## Ga4AuPt3Sr2 (space group P-4m2), under biaxial strain of +2% in the (001) plane
r2SCAN meta-GGA results
strain component in the direction normal to (001): -2.912 %

## C12H16CdN2O8 (space group C2/m)
rVV10 results
average volume per atom: 9.6 Å3/atom
measured: volume = 9.86 Å³/atom (293 K, diffraction)

## SrKCO3F (space group P-6m2)
DFT (PBEsol) results
lowest zone-center optical phonon frequency (negative if imaginary): 60.14 1/cm
average ε_∞: 2.373
directionally averaged long-wavelength refractive index: 1.540
signed birefringence (n_ε − n_ω): -0.122
measured: size of the birefringence = 0.1049 (at 1064 nm, refractive indices measured at five wavelengths)

## CoFe3Ta2 (space group R-3m), 120° magnetically ordered state
DFT-LDA results
average DOS within approximately ±0.2 eV of the Fermi level: 1.509 states/eV per atom
maximum site-projected spin moment: 0.170 Bohr magnetons
energy relative to the FM-initialized state: 24.19 meV per Fe atom

## PoBiBr (space group P3m1)
vdW-DF-cx results
C33: 42.85 GPa
C44: 21.67 GPa
Voigt-Reuss-Hill Poisson ratio ν_VRH: 0.286

## SnAl2ZnO6 (space group R3), R3-type order, 77% pairs of dissimilar atoms
rigid-ion Morse (force field) results
VRH shear modulus G: 93.75 GPa
E_Hill: 245.3 GPa
C11: 376.7 GPa
C12: 157.8 GPa
C13: 122.3 GPa
C33: 364.6 GPa

## HgMg5S4Se2 (space group P3m1), -4.5% (11-20) biaxial strain, out-of-plane dimension fixed
DFT (PBEsol) results
orientationally averaged effective hole mass (harmonic average): 0.581 mₑ
median optical transition energy: 6.246 eV
E_strained − E_unstrained: 38.65 meV per atom
mean in-plane normal stress in the tension-positive convention: -5.858 GPa

## Sn2CoAg5 (space group R3m)
DFT (PBEsol) results
average DOS within approximately ±0.2 eV of the Fermi level: 0.496 states/eV per atom
spin polarization near the Fermi level: -28.36 %
maximum site-projected spin moment: 0.961 Bohr magnetons